Calculated properties

rhombohedral ordered GaP$_{0.5}$As$_{0.5}$ (space group R3m) (keeping the In$_2$PAs lattice) was studied in DFT-PBE, where its bulk modulus equals 17 GPa. Within GW (G0W0 from PBE), wurtzite beryllia is found to have a theoretical band gap of 10.38 eV. When it is measured, the band gap is 10.63 eV (wurtzite, 77 K, direct). Within DFT-PBE, simple cubic germanium is found to have a volume of 20.1 Å³ per atom. Experiment gives Ge (Fd-3m) a volume of 22.63 Å³/atom (diffraction). Within DFT-PBE, Cu3Sn (space group Pmmn) (at 3 GPa) is found to have a longest distance from Sn to its first shell of neighbours of 2.779 Å and a change in volume of -2.594 %. Within DFT-PBE, Ga3Al3As5Sb (space group P3m1) (-1.5% biaxial strain in the (10-10) plane) is found to have a volume of 24.2 Å³ per atom. Within DFT-PBEsol, a sheet of GeSnS2Se2 (+1.2% biaxial strain in its plane) is found to have an ionization energy of 5.91 eV. TiWSiGe (space group Pmm2) was studied in DFT-PBEsol, where its volume equals 14.9 Å³ per atom. orthorhombic MnCdTe$_2$ (space group Cmmm) was studied in DFT-PBE, where its lattice constant a equals 8.425 Å, its lattice constant b equals 11.96 Å, its lattice constant c equals 4.190 Å, its density equals 6.646 g/cm³, its mean distance to the nearest neighbour equals 2.971 Å and its shortest distance from Mn to its first shell of neighbours equals 2.971 Å. Within DFT-r2SCAN, tetragonal V$_2$ZrN$_3$ (space group I4/mmm) is found to have a theoretical band gap of 0.00 eV. trigonal In$_2$Zn$_2$S$_5$ (space group P-3m1) was studied in vdW-DF-C09, where its formation energy equals -0.81 eV per atom. tetragonal yttrium oxytelluride (Y$_2$O$_2$Te) (space group I4/mmm) (biaxially strained by +2% in the (001) plane) was studied in DFT-PBEsol, where its strain normal to the (001) plane equals -1.330 %. Within PBEsol+D3(BJ), monoclinic ordered Si$_{0.5}$Ge$_{2.5}$N$_4$ (space group Pm) (biaxially strained by +1.5% in the (001) plane) is found to have a theoretical smallest direct gap of 2.332 eV.